Simulation summary

formula & space group & system & functional & remark & result & experiment \\
\hline
Sr$_{5}$Te$_{4}$Se & C2/m, monoclinic & - & SevenNet-0 (machine-learned potential) & - & Debye temperature from elastic constants 187.5 K & - \\
BiCa & P6$_{3}$/mmc, hexagonal & -1.6% isotropic strain within the (0001) plane & PBEsol & doubtful & elastic strain energy 4.559 meV per atom & - \\
scheelite-type MoPbO$_{4}$ & - & - & DD-RSH-CAM & - & theoretical min. direct gap 4.713 eV & - \\
AuNiHf$_{2}$ & P4mm, tetragonal & - & PBEsol & - & lowest q = 0 optical phonon frequency ν$_{opt}$ (minus sign if imaginary) 97.06 cm^-1; phonon-limited basal-plane resistivity at 300 K 18.09 uOhm cm; e-ph resistivity at 300 K (I ∥ c) 19.87 uOhm cm; total EPC strength λ 0.281; electron MFP at 300 K 7.429 nm & - \\
NiZrHfS$_{4}$ & Cm, monoclinic & +2% biaxial strain in (001), no Poisson relaxation & PET-OMat-S+D3(BJ) (machine-learned potential) & - & elastic strain energy 9.029 meV per atom; ⟨σ$_{∥}$⟩ (tension positive) 3.708 GPa & - \\
CrTiSi2C4 & P3m1 & - & MACE-MPA-0 (machine-learned potential) & - & second-order elastic constant C$_{44}$ 60.48 GPa; ν$_{H}$ 0.283 & - \\
ordered In0.5Al0.25Ga0.25As0.5Sb0.5 & #6 & -1.5% equibiaxial strain in (001) & Hartree-Fock & doubtful & theoretical bandgap energy 5.75 eV & - \\
BiMgRbBr$_{6}$ & P312, trigonal & - & LDA & doubtful: it relaxed to a cell whose proportions differ from the given one's by over 8% & lowest q = 0 optical phonon frequency ν$_{opt}$ (minus sign if imaginary) 13.78 cm^-1; direction-averaged optical dielectric constant 3.777; long-wavelength index of refraction (isotropic average) 1.943; birefringence n$_{∥}$ − n$_{⊥}$ relative to the optic axis -0.170 & - \\
Cu$_{2}$TiCaGe & I$\bar{4}$m2, tetragonal & - & optB88-vdW & - & DOS within ~0.2 eV of E$_{F}$ 0.525 states/eV per atom & - \\
BiBa$_{4}$AsO$_{8}$ & Cmmm, orthorhombic & uniaxial [100] strain of +0.75% & HISS+SOC & - & theoretical min. direct gap 3.515 eV; elastic strain energy 0.405 meV per atom; axial stress under uniaxial loading (tensile positive) 1.038 GPa & - \\
Zn$_{2}$Ge$_{3}$O$_{8}$ & C2/m, monoclinic & - & r2SCAN+D3(BJ)-ATM & - & electron band mass 0.29 m0 & - \\
Pd$_{5}$TlAs & P4/mmm, tetragonal & - & OFR2 & - & DOS within ~0.2 eV of E$_{F}$ 0.154 states/eV per atom & - \\
LiSnAs & R-3m & -3% biaxial strain in the (10-10) plane, other dimensions held & PBEsol & - & lowest q = 0 optical phonon frequency ν$_{opt}$ (minus sign if imaginary) 70.78 cm^-1 & - \\
Ga$_{2}$CrO$_{4}$ & P$\bar{3}$m1, trigonal & - & LDA & - & DOS within ~0.2 eV of E$_{F}$ 0.354 states/eV per atom; spin polarization ratio near the Fermi energy 54.72 %; largest local spin magnetic moment μ$_{spin}$ 3.033 μ_B & - \\
Sc$_{3}$LuC$_{2}$Cl$_{4}$ & Pm, monoclinic & - & r2SCAN+D3(BJ) & - & average distance between Lu and its 6 nearest neighbours 2.518 Å; average distance between Sc and its 6 nearest neighbours 2.470 Å & - \\
MgCd3O4 & P-43m & -0.75% uniaxial strain along [110] & HSE06 & - & density ρ 5.874 g cm⁻³; average distance from each atom to its closest neighbor 2.063 Å; smallest first-neighbour distance of oxygen 1.985 Å; distance from oxygen to the furthest atom in its first coordination sphere 2.194 Å; mean ε$_{trans}$ 0.285 % & - \\
AgLuLi & P$\bar{6}$2m, hexagonal & - & HSE06 & - & theoretical bandgap energy 0.00 eV & - \\
Ga$_{6}$Zr$_{2}$Sc & P6/mmm, hexagonal & - & PET-OMat-S (machine-learned potential) & doubtful: it relaxed to a cell whose proportions differ from the given one's by over 8% & lowest q = 0 optical phonon frequency ν$_{opt}$ (minus sign if imaginary) -36.42 cm^-1 & - \\
K2CdSnS4 & I-4 & at 0.5 GPa & HSE06 & - & theoretical min. direct gap 2.803 eV & - \\
SO$_{3}$ & P2$_{1}$/c, monoclinic & +3% isotropic strain within the (010) plane & r2SCAN+D3(BJ) & - & elastic strain energy 1.761 meV per atom; ⟨σ$_{∥}$⟩ (tension positive) 0.666 GPa & - \\
B$_{3}$P$_{2}$N & P3m1, trigonal & - & PBEsol & - & volume per atom 9.7 Å³/atom & - \\
ZnMgSiS$_{4}$ & Imma, orthorhombic & - & PBEsol & - & incompressibility 87 GPa & - \\
high-pressure clinoenstatite (MgSiO$_{3}$) & - & under 4 GPa & rigid-ion Morse (force field) & - & volume per atom 10.1 Å³/atom & MgSiO3 (Pbca) at ambient pressure: volume 10.42 Å³/atom (diffraction) \\
Zn$_{2}$Pt$_{2}$Si & P$\bar{3}$m1, trigonal & - & PBEsol & - & electrical resistivity at 300 K 12.9 uOhm cm & - \\
Al$_{2}$PSb & P3m1, trigonal & uniaxial [11$\bar{2}$0] strain of -1.5% & TM & - & elastic strain energy 1.693 meV per atom; axial stress under uniaxial loading (tensile positive) -1.499 GPa & - \\
Zn$_{4}$MgSe$_{3}$Te$_{2}$ & R3m, rhombohedral & - & HSE06 & - & lattice parameter along the a axis 4.187 Å; c lattice constant 51.83 Å; density ρ 4.925 g cm⁻³; average distance from each atom to its closest neighbor 2.529 Å; smallest first-neighbour distance of tellurium 2.616 Å; distance from tellurium to the furthest atom in its first coordination sphere 2.789 Å & - \\
SnTi & P6/mmm, hexagonal & - & HSE06 & - & DOS within ~0.2 eV of E$_{F}$ 0.373 states/eV per atom; spin polarization ratio near the Fermi energy -2.63 %; largest local spin magnetic moment μ$_{spin}$ 0.791 μ_B & - \\
CrB-type NiB & - & [100]–[010] shear strain: +6.75% & HSE06 & - & DOS within ~0.2 eV of E$_{F}$ 0.194 states/eV per atom; Fermi-surface average of v$_{F}$ 6.739 10⁵ m/s; elastic strain energy 16.28 meV per atom; shear stress 9.875 GPa & - \\
orthorhombic SiS$_{2}$ & - & - & rVV10 & - & lowest q = 0 optical phonon frequency ν$_{opt}$ (minus sign if imaginary) 82.01 cm^-1 & - \\
YPd & Cmcm & on the lattice of YNi & HSE06 & doubtful: it relaxed to a cell whose proportions differ from the given one's by over 8%; without LO-TO splitting & highest Γ-point phonon frequency 214 cm^-1 & - \\
ZnAu$_{3}$ & P$\bar{6}$m2, hexagonal & - & r2SCAN & - & phonon-limited basal-plane resistivity at 300 K 9.324 uOhm cm; e-ph resistivity at 300 K (I ∥ c) 9.524 uOhm cm; total EPC strength λ 0.507; electron MFP at 300 K 11.77 nm & - \\
wurtzite CdO & P63mc & - & PBEsol & - & lattice parameter along the a axis 3.637 Å; c lattice constant 5.687 Å; density ρ 6.544 g cm⁻³; average distance from each atom to its closest neighbor 2.192 Å; average distance between O and its 4 nearest neighbours 2.198 Å & CdO (Fm-3m): density 8.15 g/cm³ (293 K, crystalline) \\